First-principles data

When Cu (Fm-3m) is measured, the bulk modulus is 137 GPa (300 K). With r2SCAN, we obtain for Cu (Fm-3m) a bulk elastic modulus of 161 GPa.
Calculations on Ba3VO4F (No. 140) with PBE+U yield a net magnetization of 0.22 μB/atom.
Calculations on Mo4Se3S5 (Cm) (-3.6% biaxial strain in the (100) plane) with LDA yield a calculated VBM–CBM gap of 0.93 eV.
Calculations on NbSi2CGe2 (No. 156) with PBEsol yield a heat of formation of 0.21 eV atom⁻¹.
Calculations on cristobalite-type boron arsenate (No. 82) (+3% uniaxial strain along [110], other dimensions held) with PET-OMAD-S+D3(BJ) (machine-learned potential) yield a frequency of the lowest Γ-point optical mode (negative values denote imaginary frequencies) of 203.2 cm⁻¹.
Experiment gives unstrained KNbO3 (P4mm) a volume of 12.98 Å³/atom (diffraction). With r2SCAN, we obtain for KNbO3 (Pm-3m) (-1.2% uniaxial strain along [111]) a V/N of 12.7 A^3/atom.
Calculations on Ba2LaFe3O9 (P-3m1) (+2% uniaxial strain along [11-20]) with PET-OMat-S (machine-learned potential) yield a strain-induced change in total energy of 3.214 meV/atom and a longitudinal stress in uniaxial tension (+) or compression (−) of 3.999 GPa.
Calculations on TiTaO4 (No. 65) with LDA yield a V/N of 10.8 A^3/atom.
With r2SCAN, we obtain for RhCo (R-3m) a DOS near E_F (about ±0.2 eV) of 1.028 states/eV per atom, an average band velocity magnitude at E_F of 4.272 10⁵ m/s, a spin polarisation near the Fermi level of -63.61 % and a maximum spin magnetic moment on a single atom of 2.153 μ_B.
Calculations on Fe4Co5Ni (No. 123) (-3% uniaxial strain along [100]) with EAM (force field) yield a V/N of 11.3 A^3/atom.
In the lab, unstrained PbZrO3 (Pbam) shows a volume of 14.25 Å³/atom (300 K, diffraction). With LDA, we obtain for lead zirconate (No. 99) (+1.5% biaxial strain in the (001) plane) a V/N of 14.3 A^3/atom.
Calculations on HgZnSe2 (No. 156) with r2SCAN yield an elastic modulus C33 of 107.9 GPa, an elastic modulus C44 of 16.80 GPa, a ν_H of 0.344, an aggregate compressional wave velocity V_P of 3.449 km s⁻¹, a polycrystalline transverse sound velocity of 1.683 km s⁻¹ and a Debye temperature from elastic constants of 190.0 K.
Calculations on ScBaPI2 (No. 187) (at 6 GPa) with r2SCAN yield a harmonic mean of the directional hole effective masses of 0.248 m0.
Calculations on sulvanite copper niobium sulfide with HSEsol yield a calculated VBM–CBM gap of 2.68 eV.
With PBEsol, we obtain for Ba2LaTaO6 (No. 25) a calculated direct band gap of 3.224 eV.
With PBEsol, we obtain for Y2NiTiO6 (P4/mmm) (remark: not the ground state; doubtful) a maximum spin magnetic moment on a single atom of 0.421 μ_B.
With PBE+D3(BJ), we obtain for WMoS2Te2 (P-6m2) (at 6 GPa) (remark: without LO-TO splitting) a maximum zone-center phonon frequency (no LO-TO splitting) of 419 cm⁻¹.
Calculations on PbSiCTe (No. 160) with MS2 yield a m_e* of 0.27 m0.
Calculations on Ba2ZrTiO6 (No. 99) (started as P4mm) with PBE yield a frequency of the lowest Γ-point optical mode (negative values denote imaginary frequencies) of 82.28 cm⁻¹, an orientationally averaged electronic relative permittivity ε_r,∞ of 5.246, a directionally averaged long-wavelength refractive index of 2.291 and an extraordinary minus ordinary refractive index of -0.099.
With vdW-DF-cx, we obtain for Ba2SrTi3O9 (Pmm2) (+2% uniaxial strain along [010]) a calculated VBM–CBM gap of 1.76 eV.
With PBEsol, we obtain for cubic Laves phase ScAl2 (+1.5% biaxial strain in the (001) plane) a DOS near E_F (about ±0.2 eV) of 0.622 states/eV per atom, a strain-induced change in total energy of 5.375 meV/atom and a mean biaxial stress (tension positive) of 3.111 GPa.
Calculations on Ag5In (No. 25) with PBE (remark: doubtful: it includes the strain energy of another functional's geometry) yield a heat of formation of 0.02 eV atom⁻¹.
With PBEsol, we obtain for BaCdAs2O7 (No. 2) (-1.5% biaxial strain in the (001) plane) a V/N of 14.4 A^3/atom.
Calculations on A-type lanthanum oxide (+2% uniaxial strain along [0001]) with r2SCAN+D3(BJ) (remark: doubtful) yield a harmonic mean of the directional hole effective masses of 1.786 m0.